When HfNbMo4 (space group P4/mmm) is calculated with DFT (r2SCAN), the average volume per atom is 16.8 Å³/atom.
When tetragonal ZrSbAs (space group P4/nmm, No. 129) is calculated with DFT (r2SCAN), the average volume per atom is 22.4 Å³/atom.
We ran r2SCAN+rVV10 on Pd3Sc2Te3 (space group Imm2) and found that its average volume per atom is 23.3 Å³/atom.
We ran HSE06+D3 on tetragonal ScMgAsSe (space group P4/mmm, No. 123) and found that its average volume per atom is 19.6 Å³/atom.
We ran DFT (r2SCAN) on ReBeGa2 (space group I4/mmm) and found that its average volume per atom is 13.0 Å³/atom.
When MoSeS (space group Cm) is calculated with r2SCAN+rVV10, the average volume per atom is 19.3 Å³/atom.
We ran DFT (r2SCAN) on cubic KBa4B3N6 (space group Im-3m, No. 229) and found that its average volume per atom is 18.6 Å³/atom.
We ran r2SCAN+D3 on rhombohedral strontium platinum chloride SrPtCl6 (space group R-3m, No. 166) and found that its average volume per atom is 25.7 Å³/atom.
We ran r2SCAN+rVV10 on rhombohedral thallium rhodium selenide TlRhSe2 (space group R-3m, No. 166) and found that its average volume per atom is 22.3 Å³/atom.
We ran r2SCAN+rVV10 on monoclinic Na3PO4 (space group C2, No. 5) and found that its average volume per atom is 12.8 Å³/atom.
We ran PBE0 on tetragonal TaO(PO4) (space group P4/nmm, No. 129) and found that its average volume per atom is 11.9 Å³/atom. In the lab, TaO(PO4) (P21/c) shows a volume of 14.08 Å³/atom (diffraction).
When rhombohedral Sr2Ir3Pt intermetallic (space group R-3m, No. 166) is calculated with DFT (r2SCAN), the average volume per atom is 19.2 Å³/atom.
We ran DFT (r2SCAN) on trigonal Ba2H3Cl (space group P-3m1, No. 164) and found that its average volume per atom is 20.6 Å³/atom.
When rhombohedral titanium rhodium carbide Ti4RhC3 (space group R-3m, No. 166) is calculated with DFT (r2SCAN), the average volume per atom is 11.5 Å³/atom.
When h-BN is calculated with rev-vdW-DF2, the average volume per atom is 8.9 Å³/atom. Measurements on it find a volume of 9.04 Å³/atom (diffraction).
When zircon-type YVO4 is calculated with DFT (r2SCAN), the average volume per atom is 13.3 Å³/atom. Measurements on YVO4 (I41/amd) find a volume of 13.28 Å³/atom (diffraction).
We ran r2SCAN+rVV10 on orthorhombic Mg2PN3 (space group Cmc21, No. 36) and found that its average volume per atom is 10.7 Å³/atom. In experiments on it, the volume is 10.87 Å³/atom (diffraction).
When tetragonal PdAu4 intermetallic (space group I4/m, No. 87) is calculated with DFT (r2SCAN), the average volume per atom is 16.9 Å³/atom.
We ran DFT (LDA) on orthorhombic bismuth phosphide BiP (space group Cmc21, No. 36) and found that its average volume per atom is 24.5 Å³/atom.
When monoclinic bismuth aluminum oxide BiAlO3 (space group Cm, No. 8) is calculated with DFT (r2SCAN), the average volume per atom is 11.9 Å³/atom.
We ran DFT (r2SCAN) on tetragonal platinum germanide Pt3Ge (space group I4/mcm, No. 140) and found that its average volume per atom is 15.3 Å³/atom.
We ran DFT (r2SCAN) on monoclinic Hg2MoO4·H2O (space group P21, No. 4) and found that its average volume per atom is 15.6 Å³/atom.
When monoclinic HfGeTe2Se (space group C2/m, No. 12) is calculated with r2SCAN+rVV10, the average volume per atom is 28.9 Å³/atom.
We ran r2SCAN+rVV10 on Ca2HfTiN4 (space group Pmm2) and found that its average volume per atom is 14.4 Å³/atom.